Calculated properties

Al2Mg6Sr [P4/mmm, #123], neutral interstitial N atom (N(i)), supercell of 72 atoms
functional: optB88-vdW
D(E) averaged from about 0.4 eV below to about 0.4 eV above E_F: 0.453 states/eV per atom

Bi2Sb2STe5 [Cm, #8], Te-site Se (Se(Te)) (site 5 of 5), sublattice concentration 1/15
functional: r2SCAN+D3(BJ)
calculated largest energy gap near the Fermi level: 0.640 eV
calculated occupied-unoccupied gap: 0.640 eV

monoclinic Y2O3 [C2/m]
functional: Hartree-Fock
calculated largest energy gap near the Fermi level: 13.88 eV
calculated occupied-unoccupied gap: 13.88 eV
expt.: Y2O3 (cubic, Ia-3): band gap = 5.6 eV

(010)-oriented PbHfCa2O6 surface [P2_1/c, #14], 5.8 Å thick
functional: HISS
CBM depth below vacuum: 3.12 eV

(100)-oriented NiPdGeSi surface [Pmn2_1, #31], 8.3 Å thick
functional: DFT-PBEsol
electron work function: 4.67 eV

In2Se [P-3m1]
functional: DFT-r2SCAN
E_f: -0.39 eV per atom

thortveitite-type Ca2As2O7 [C2/m, #12], O-site Se (Se(O)) (site 1 of 3), sublattice concentration 1/21
functional: DFT-r2SCAN
remark: doubtful: the cell's symmetry or starting geometry may have kept it from a lower structure
substitution energy: 3.92 eV

CaRbCl3 [R3c, #161], neutral Ca-on-Rb antisite (Ca(Rb)), supercell of 40 atoms
functional: r2SCAN+D3(BJ)
cell spin magnetic moment: 1 Bohr magnetons
maximum local spin moment: 0.181 Bohr magnetons

(100)-oriented Co2YBGe surface [I4mm, #107], 3.7 Å thick
functional: vdW-DF3-opt1
remark: doubtful
D(E) averaged from about 0.2 eV below to about 0.2 eV above E_F: 0.858 states/eV per atom

Zr4NbPd3, (110) film, about 7 Å thick, with Ni for the outermost Pd
functional: DFT-PBEsol
calculated bandgap: 0.00 eV

Mg2Pb2S3Se [Pm], Cl substituting for S (site 3 of 3), 1 in 12
functional: DFT-r2SCAN
calculated largest energy gap near the Fermi level: 0.962 eV
calculated occupied-unoccupied gap: 0.000 eV

MAX-phase GaV2C, C-site Cl (Cl(C)), sublattice concentration 1/8
functional: DFT-r2SCAN
substitution energy: 3.55 eV

BaLaNi2As2 [P-3m1], Sn substituting for As, 1 in 8
functional: r2SCAN+rVV10
D(E) averaged from about 0.4 eV below to about 0.4 eV above E_F: 0.674 states/eV per atom

Mn3Al4 [I4/mmm], neutral Mn vacancy (8-fold site), 35-atom cell
functional: DFT-r2SCAN
remark: doubtful
D(E) averaged from about 0.4 eV below to about 0.4 eV above E_F: 0.557 states/eV per atom
spin polarisation in the vicinity of the Fermi level: 31.52 %
cell spin magnetic moment: 1.111 Bohr magnetons
maximum local spin moment: 2.618 Bohr magnetons

BaNb7O9 [P4/mmm], Cd substituting for Nb (site 3 of 3), 14.3% Cd
functional: DFT-r2SCAN
unit-cell parameter a: 4.203 Å
cell length c: 12.67 Å
average distance from the impurity site to the 4 nearest atoms: 2.224 Å
change in cell volume per atom: 1.955 %

(100)-oriented Cu2SiSSe2 surface [Cmc2_1, #36], 17.0 Å thick
functional: DFT-PBEsol
CBM depth below vacuum: 3.80 eV

B20 NiSi [P213]
functional: MACE-MPA-0 (machine-learned potential)
E_f: -0.46 eV per atom
expt.: NiSi (Pnma): formation enthalpy = -86.3 kJ/mol

m-NbLaO4, Nb-site In (In(Nb)), sublattice concentration 1/4
functional: PET-OMat-S (machine-learned potential)
remark: doubtful
substitution energy: 8.23 eV

Mo8W [I4/mmm, #139], neutral interstitial C atom (C(i)), 27-atom supercell, W-rich conditions
functional: DFT-r2SCAN
formation energy: 1.74 eV

V2AgNaO4F4 [P2/c, #13], neutral Ag-site vacancy (v(Ag)), supercell of 48 atoms
functional: N12
cell spin magnetic moment: 1 Bohr magnetons
maximum local spin moment: 0.198 Bohr magnetons

Hf3S4Se2, Hf-site vanadium in a sheet, sublattice concentration 1/12
functional: HISS
remark: doubtful: the cell isn't fully relaxed
calculated largest energy gap near the Fermi level: 1.544 eV
calculated occupied-unoccupied gap: 1.544 eV
cell spin magnetic moment: 1 Bohr magnetons
maximum local spin moment: 1.091 Bohr magnetons

Ta6NbCo6 [R-3m], (10-11) surface, 8.4 Å film
functional: DFT-HSE06
electron work function: 4.23 eV

(10-10)-oriented Sn3Rh2RuMg3 surface [P-62m, #189], 13.0 Å thick
functional: DFT-PBEsol
electron work function: 4.27 eV

(10-10)-oriented Fe3Sc2Si surface [P6_3/mmc, #194], 12.7 Å thick
functional: DFT-HSE06
D(E) averaged from about 0.2 eV below to about 0.2 eV above E_F: 0.301 states/eV per atom
spin polarisation in the vicinity of the Fermi level: -26.16 %
maximum local spin moment: 2.916 Bohr magnetons

YFe2O6 [P-31m]
functional: r2SCAN-L
remark: doubtful: it includes the strain energy of another functional's geometry
E_f: -2.05 eV per atom

Hg2AuAgS2 [P-1, #2]
functional: DFT (LDA)
remark: doubtful: it relaxed to a cell whose proportions differ from the given one's by over 8%
Voigt–Reuss–Hill shear modulus: 8.64 GPa
VRH Young's modulus: 24.40 GPa
ν_H: 0.413
longitudinal wave velocity of the polycrystalline aggregate: 2.377 km/s
shear sound speed (polycrystalline): 0.917 km/s
θ_D from the mean sound velocity: 112.7 K

Pd2PtZr [P4/mmm, #123], Zr-site Na (Na(Zr)), sublattice concentration 1/8
functional: DFT-HSE06
remark: doubtful: the average over energy may be far from the value at the Fermi level itself, and can even change the other way
D(E) averaged from about 0.4 eV below to about 0.4 eV above E_F: 0.216 states/eV per atom

ZnRh9Ti2 [P4/mmm, #123], neutral Rh-on-Ti antisite (Rh(Ti)), supercell of 48 atoms
functional: DFT-r2SCAN
D(E) averaged from about 0.4 eV below to about 0.4 eV above E_F: 0.880 states/eV per atom

(110)-oriented RuMoWV surface [F-43m, #216], 8.7 Å thick
functional: r2SCAN+SOC
calculated bandgap: 0.00 eV

SnPb4S2Se3 [R3m, #160], Se-site P (P(Se)) (site 3 of 3), sublattice concentration 1/12
functional: DFT-HSE06
remark: doubtful: it includes the strain energy of another functional's geometry
substitution energy: 1.74 eV

HgP2 [P63/mmc], (11-20) surface, 4.9 Å film
functional: DFT-PBEsol
γ_surf: 0.43 J m-2

Ga9Cu2Y3 [C2/m, #12], neutral Ga-site vacancy (V(Ga)) (6-fold site), supercell of 28 atoms
functional: DFT-HSE06
D(E) averaged from about 0.4 eV below to about 0.4 eV above E_F: 0.281 states/eV per atom